First-principles data

[r2SCANh] BiLuO4 [No. 90]: theoretical band gap = 2.02 eV
[an optimally tuned hybrid with spin-orbit coupling] SiSeS [No. 14]: theoretical band gap = 4.51 eV
[DFT-HSE06] PbCd12Zn3Se16 [I-43m]: theoretical band gap = 1.45 eV
[DD-r2SCANH with spin-orbit coupling] kesterite-type ZnAg2GeS4: theoretical band gap = 2.44 eV; vs experiment: ZnAg2GeS4 (tetragonal, I-42m): band gap 2.5 eV
[DD-r2SCANH with spin-orbit coupling] ZnAl2S4 [Fd-3m]: theoretical band gap = 3.92 eV; vs experiment: band gap 3.42 eV (spinel)
[DFT-r2SCAN] Rh4Fe3Si [No. 166]: theoretical band gap = 0.00 eV
[DFT-HSE06] Bi16O25 [I-42m]: theoretical band gap = 0.55 eV
[r2SCAN+rVV10] WGeAs [No. 12]: theoretical band gap = 0.00 eV
[DFT-r2SCAN] fergusonite dysprosium niobate (remark: 4f levels left out): theoretical band gap = 4.15 eV; vs experiment: optical gap 4.93 eV (from a fit with excitons, not a Tauc plot, at room temperature, by diffuse reflectance, on a powder)
[DFT-HSE06] ThCr2Si2-type Cu2BaS2: theoretical band gap = 1.42 eV; vs experiment: Cu2BaS2 (phase not stated): band gap 2.3 eV
[DFT-HSE06] GaNaGeS4 [No. 14]: theoretical band gap = 3.67 eV
[DFT-r2SCAN] NbAuF6 [No. 148]: theoretical band gap = 2.22 eV
[GW (G0W0@r2SCAN)] ScY2N3 [No. 164], start: r²SCAN: theoretical band gap = 1.08 eV
[DD-r2SCANH with spin-orbit coupling] MgCd2S3 [Cmc21]: theoretical band gap = 3.65 eV
[DFT-HSE06] Be2CdSe3 [No. 43]: theoretical band gap = 3.38 eV
[r2SCAN+U] NiNa2SiO4 [No. 7]: theoretical band gap = 3.40 eV
[r2SCAN+rVV10] K7NaPb4Cl16 [Cm]: theoretical band gap = 3.71 eV
[G0W0@HSE06 with spin-orbit coupling] Sn3Ba4O10 [No. 64], start: HSE06: theoretical band gap = 5.63 eV
[DFT-HSE06] neodymium arsenate (NdAsO4) [No. 141] (remark: 4f levels left out): theoretical band gap = 6.11 eV
[DD-r2SCANH with spin-orbit coupling] Mg3TeSe2 [No. 164]: theoretical band gap = 1.48 eV
[r2SCANh] RhSr15Ge16O48 [No. 42]: theoretical band gap = 1.86 eV
[DD-r2SCANH with spin-orbit coupling] Al2CuAsSe2 [No. 119]: theoretical band gap = 1.98 eV
[HSE06 with spin-orbit coupling] Bi3GeS6 [R-3]: theoretical band gap = 0.49 eV
[r2SCAN+rVV10] P4S6 [P21/m]: theoretical band gap = 2.39 eV